Computed values

- tetrataenite (NiFe), +2% uniaxial strain along [001]: GGA-PBEsol volume 10.8 Å³ per atom [experiment: unstrained NiFe (P4/mmm): volume = 11.49 Å³/atom (diffraction)]
- AlSc4InN6 (space group C2/m): GGA-PBEsol calculated smallest direct gap 1.591 eV
- GaAlNP (space group Pmm2): GGA-PBE volume 15.5 Å³ per atom
- Al2S2Se (space group P-3m1): r²SCAN+D3(BJ)-ATM volume 22.4 Å³ per atom
- Bi2As4SeTe8 (space group Cm), on the lattice of Bi2Sb4SeTe8: DFT-LDA (remark: doubtful: the gap is so narrow that the bands may be inverted) mean electron effective mass 0.12 electron masses
- Ti4PdPt3Sn4 (space group P-43m), +2.25% shear strain between [110] and [001]: HSE06 hybrid DFT calculated band gap 1.03 eV
- PbRuPAs (space group P3m1): WC volume 23.0 Å³ per atom
- PdCd3 (space group Pm-3m): GGA-PBEsol volume 18.0 Å³ per atom
- ordered Sr0.5Ca0.5TiO3 (space group P4/mmm), on the lattice of BaCaTi2O6: LAK calculated band gap 2.42 eV
- LiOsO3 (lithium osmate) (space group R-3c), -0.75% biaxial strain in the (0001) plane: GGA-PBE calculated band gap 0.00 eV
- TiSi2GeO8 (space group P-1), at 12 GPa: r2SCAN meta-GGA (remark: doubtful) mean electron effective mass 2.29 electron masses
- ZrNi4Zn (space group F-43m), -0.8% biaxial strain in the (110) plane: PET-OMat-S (machine-learned potential) energy relative to the unstrained cell 1.495 meV/atom, mean in-plane stress, positive in tension -2.350 GPa